According to revPBE, Sn₃CdCs₂Se₈ (P2₁2₁2₁) (remark: it relaxed far from the starting structure) has a calculated smallest valence-to-conduction band separation at the same k-point of 1.53 eV. In the lab, it shows a band gap of 2.16 eV (orthorhombic).
According to r2SCANh, Li₂MoO₆Te (P2₁/c) (based on the r2SCAN crystal structure) has a calculated smallest valence-to-conduction band separation at the same k-point of 4.19 eV.
At the PBE0 level, D-type Er₂S₃ (remark: 4f levels left out) shows a calculated smallest valence-to-conduction band separation at the same k-point of 3.01 eV. Measurements on it find a band gap of 2.58 eV (monoclinic, single crystal).
At the r2SCAN0 level, Pb5Ge3O11 (P3) shows a calculated smallest valence-to-conduction band separation at the same k-point of 4.58 eV. Experimentally, it has a band gap of 3.2 eV (single crystal, approximate).
At the G0W0 from PBE level, rock-salt PbSe (Fm-3m) (on the r2SCAN+rVV10 structure) shows a calculated smallest valence-to-conduction band separation at the same k-point of 0.73 eV. Measurements on PbSe (Fm-3m) find a smallest direct gap of 0.29 eV (rocksalt, 300 K).
At the PBE0 level, alpha-Al₂O₃ (R3̄c) (based on the r2SCAN crystal structure) shows a calculated smallest valence-to-conduction band separation at the same k-point of 8.85 eV. Measurements on it find a band gap of 9.0 eV (α (corundum), approximate value).
At the HSEsol level, cubic SrF₂ (Fm3̄m) shows a calculated smallest valence-to-conduction band separation at the same k-point of 9.15 eV.
According to HSE06 with spin-orbit coupling, perovskite InLaO₃ (based on the r2SCAN crystal structure) has a calculated smallest valence-to-conduction band separation at the same k-point of 4.31 eV.
According to r2SCAN0, β-FeSe (P4/nmm) has a calculated smallest valence-to-conduction band separation at the same k-point of 2.45 eV.
At the r2SCAN0 level, In₆S₇ (P2₁/m) (based on the r2SCAN crystal structure) shows a calculated smallest valence-to-conduction band separation at the same k-point of 1.57 eV. Measurements on In6S7 (P21/m) find a band gap of 0.64 eV (single crystal, electrical conductivity and Hall coefficient against temperature).
According to HSE06, Mg₃SrSiN₄ (I4₁/a) (based on the r2SCAN crystal structure) has a calculated smallest valence-to-conduction band separation at the same k-point of 4.11 eV.
At the HSE06 level, Cs2Ba3(P2O7)2 (P212121) (on the r2SCAN structure) shows a calculated smallest valence-to-conduction band separation at the same k-point of 6.59 eV.
According to r2SCAN0, perovskite CrSmO₃ (remark: 4f levels left out) has a calculated smallest valence-to-conduction band separation at the same k-point of 6.06 eV.
According to PBE, Cr₂ZnSe₄ (Fd3̄m) has a calculated smallest valence-to-conduction band separation at the same k-point of 0.21 eV. In the lab, it shows an optical gap of 1.28 eV (spinel, absorption edge).
According to B3LYP, MoF5 (C2/m) (remark: it relaxed far from the starting structure) has a calculated smallest valence-to-conduction band separation at the same k-point of 2.81 eV.
At the r2SCAN level, Ba2InSbSe5 (Cmc21) shows a calculated smallest valence-to-conduction band separation at the same k-point of 1.61 eV.